Calculated properties

Formula; Symmetry; Case; Method; Remark; Result; experiment
Au4MgZn3; R3; -; G₀W₀@r²SCAN; -; "lifetime of electrons at 2 eV by G0W0 19.5 fs; inelastic mean free path of electrons at 2 eV by G0W0 15.4 nm; inelastic mean free path of electrons at 5 eV by G0W0 4.1 nm; lifetime of holes at 2 eV by G0W0 12.3 fs; inelastic mean free path of holes at 2 eV by G0W0 10.9 nm"; -
Cu9Al3Ge; P-42m; -; r2SCAN; -; energy of formation -0.15 eV per atom; -
C2TiV; R-3m; spin-orbit: if heavy; isotropic Eliashberg theory in r²SCAN; -; superconducting temperature by isotropic Eliashberg theory 4.8 K; -
AlAuTe2; I-42d; temperature: 600, bands: hse06, carriers: electrons, doping: 19; strained cells' stresses (r²SCAN+rVV10); -; longitudinal modulus, as AMSET was given it 86 GPa; -
Ca3Cr2O12Si3; Ia-3d; -; r²SCAN+U; -; calculated band gap 3.76 eV; -
Ga2GeO5; C2/m; -; HSE06; -; calculated least direct gap 4.65 eV; -
Mg3O4V; R-3m; temperature: 300; r²SCAN+U; -; "share of the heat-carrying phonons' scattering that is by four-phonon collisions at 300 K by the Boltzmann equation in r2SCAN+U 9.2 %; free path beyond which half of the heat is carried at 300 K by the Boltzmann equation in r2SCAN+U 24.7 nm; rise in the lattice thermal conductivity in r2SCAN+U at 300 K with one isotope of each element 8.4 %"; -
AlGaP2; Cm; -; r2SCAN; -; energy of formation -0.47 eV per atom; -
GdB3O6; P-1; -; HSE06; -; volume 11.7 Å³ per atom; GdB3O6 (C2/c): volume 9.81 Å³/atom (diffraction)
YMgIn3SnN6; P21; -; r2SCAN; -; bulk modulus 132 GPa; -
Be4H21Si11; P-1; -; r²SCAN with independent particles and HSE06's gap, where absorption reaches 1 per μm; by direct transitions alone, 0.34 eV above the indirect gap; photon energy at which absorption reaches 1 per μm 3.46 eV; -
AgCu2P7Sn; P-1; -; Boltzmann equation in r²SCAN; -; "share of the lattice thermal conductivity that is tunnelling between modes at 300 K by the Boltzmann equation in r2SCAN 9.17 %; ratio of the best direction's lattice thermal conductivity to the worst's at 300 K by the Boltzmann equation in r2SCAN 1.29; lattice thermal conductivity in its worst direction at 300 K by the Boltzmann equation in r2SCAN 1.54 W/(m K); mean width of the phonons, as a share of their frequency, at 300 K by the Boltzmann equation in r2SCAN 1.99 %; mean lattice thermal conductivity at 300 K by the Boltzmann equation in r2SCAN 1.76 W/(m K)"; -
BeCo3Si4; R-3m; -; r2SCAN; -; bulk modulus 202 GPa; -
rhombohedral Sb2Se3; -; -; r²SCAN+rVV10; -; calculated band gap 0.15 eV; Sb2Se3 (orthorhombic, Pnma): band gap 1.2 eV (0 K, approximate)
Cs2NaO6P3S3(221) surface; P213; -; r2SCAN; perhaps lowered by a distortion; surface energy 0.22 J/m²; -
Al3B4Be5; P-43m; -; r2SCAN; -; "shear modulus 143 GPa; Young's modulus 324 GPa"; -
KBi2; Fd-3m; -; r2SCAN; -; "shear modulus 8 GPa; Young's modulus 23 GPa"; -
O7Sn4; P21/c; -; HSE06; -; calculated least direct gap 1.44 eV; -
CdMgP4Sn2; I-4; temperature: 300; HSE06; -; "lattice thermal conductivity in its best direction at 300 K by the Boltzmann equation in HSE06 17.10 W/(m K); mean lattice thermal conductivity with one isotope of each element at 300 K by the Boltzmann equation in HSE06 17.50 W/(m K); share of the heat-carrying phonons' scattering that is by four-phonon collisions at 300 K by the Boltzmann equation in HSE06 12.7 %; free path beyond which half of the heat is carried at 300 K by the Boltzmann equation in HSE06 361.2 nm; lattice thermal conductivity along a at 300 K by the Boltzmann equation in HSE06 16.29 W/(m K); lattice thermal conductivity along b at 300 K by the Boltzmann equation in HSE06 16.29 W/(m K)"; -
RbNa2As; Fm-3m; -; r²SCAN+rVV10; -; calculated band gap 1.17 eV; -
F6SiZn; R-3; -; r2SCAN; -; energy of formation -3.12 eV per atom; -
L12 AlCu3; Pm-3m; -; r2SCAN; -; bulk modulus 152 GPa; -
Be2GeS4; I-4; -; r2SCAN; -; net moment 0.00 μB per atom; -
HoScPd; Pnma; -; r²SCAN, from the Fermi surface; -; mean plasma frequency 2.29 eV; -